* Al4P3Sb (space group Amm2), under uniaxial strain of +2% in the [100] direction: PBEsol d_max from Sb to its first coordination shell 2.581 Å, mean transverse normal strain -0.526 %
* TiV5C4N2 (space group C2): PBEsol (remark: doubtful: it relaxed to a cell whose proportions differ from the given one's by over 8%) longitudinal acoustic velocity (polycrystalline average) 10.02 km s⁻¹, shear sound speed (polycrystalline) 5.964 km s⁻¹, elastic Debye temperature θD 951.9 K
* CaAu2Si2 (space group I4/mmm): optPBE-vdW atomic volume 19.5 Å³ per atom; vs measured: volume = 18.70 Å³/atom (diffraction)
* V (space group Im-3m), +0.75% uniaxial strain along [111]: r2SCAN+rVV10 out-of-plane (c-axis) ρλ product 3.467 10⁻¹⁶ Ω m², E_strain 0.176 meV atom⁻¹, uniaxial stress (tension positive) 0.500 GPa